DFT results

With r2SCAN+rVV10, we obtain for hexagonal CaCuSi₂ in P6₃/mmc (remark: doubtful: the k-mesh, or the interpolation on it, may be too coarse) a density of states within about 0.2 eV of the Fermi level of 0.261 states/eV per atom.
Calculations on tetragonal NbPd₂Al in P4/mmm with LDA yield an elastic Debye temperature of 408.0 K.
Calculations on SbTe3Se2 in Pm with r2SCAN yield a density of 5.967 g/cm³, a mean distance to the nearest neighbour of 2.734 Å, a lattice constant a of 5.494 Å, a lattice constant b of 4.139 Å, a lattice constant c of 8.122 Å and a β of the conventional cell of 93.45 °.
With PBEsol, we obtain for cubic Ag₃As in Pm-3m a calculated band gap of 1.36 eV.
With rigid-ion Morse (force field), we obtain for cubic Mg₃ZnO₄ in Pm-3m (P = 15 GPa) a volume of 8.8 Å³ per atom.
Calculations on tetragonal Zr₂AgAl in P4/mmm ([110] axis strained uniaxially by +0.5%) with PBEsol yield a calculated band gap of 0.00 eV.
With SevenNet-l3i5 (machine-learned potential), we obtain for Pt2Cu3Al3 in P-62m a shear modulus (Hill average) of 31.03 GPa, a Young's modulus (Hill average) of 85.23 GPa, an elastic constant C11 of 158.4 GPa, an elastic constant C12 of 112.4 GPa, an elastic constant C13 of 79.22 GPa and an elastic constant C33 of 155.9 GPa.
With SOGGA11, we obtain for TiAg5 in P-62m a volume of 18.0 Å³ per atom.
Calculations on tetragonal BaMgZnGa₂ in I-4m2 ([110] axis strained uniaxially by +1%) with PBEsol yield a density of states within about 0.2 eV of the Fermi level of 0.456 states/eV per atom, an energy relative to the unstrained cell of 0.512 meV/atom and a uniaxial stress, positive in tension of 0.652 GPa.
Calculations on rhombohedral CuSnBiTe in R3m with vdW-DF-cx (remark: doubtful: it includes the strain energy of another functional's geometry) yield a formation energy of 0.04 eV per atom.
With HISS, we obtain for rhombohedral CaZnSe₂ in R-3m a calculated band gap of 2.94 eV.
Calculations on cubic WN₂ in Fd-3m (+3.6% biaxial strain parallel to (001)) with LDA yield a volume of 25.2 Å³ per atom. In the lab, unstrained WN2 (R-3m) shows a volume of 13.18 Å³/atom (diffraction).
With PBEsol, we obtain for hexagonal Y₂O₃ in P-3m1 (+1.6% biaxial strain parallel to (0001)) a volume of 13.4 Å³ per atom. When unstrained Y2O3 (Ia-3) is measured, the volume is 15.07 Å³/atom (298 K, diffraction).
With evGW@r2SCAN, we obtain for orthorhombic RbSc₂Cl₇ in Cmmm (-3% biaxial strain parallel to (001)) a calculated smallest direct gap of 6.375 eV.
Calculations on cubic PtS₂ in Fd-3m with r2SCAN yield a Poisson's ratio (Hill average) of 0.283, a longitudinal speed of sound in a polycrystal of 3.820 km/s, a transverse speed of sound in a polycrystal of 2.102 km/s and an elastic Debye temperature of 253.5 K.
Calculations on LaAgW2O8 in I-4 with r2SCAN+rVV10 yield a hole mass (harmonic mean over directions) of 5.985 m_e.